When orthorhombic Au2O(SeO3)2 (Pba2, #32) is calculated with HSE06, the calculated direct band gap is 3.00 eV and the calculated band gap with SOC is 3.04 eV.
We ran r²SCAN+U on tetragonal GeV3O9 (P4212, #90) and found that its calculated direct band gap is 1.42 eV.
Experiment gives CuTaO3 (R-3c) a band gap of 2.23 eV (powder, diffuse reflectance). We ran r²SCANh on CuTaO3 (R-3c) and found that its calculated direct band gap is 1.76 eV, its density ρ is 8.87 g/cm3 and its energy relative to the most stable decomposition products is 77 meV/atom.
We ran HSE06 on monoclinic Cu2ZnGeTe2S2 (C2, #5) and found that its calculated direct band gap is 1.06 eV and its calculated band gap with SOC is 0.96 eV.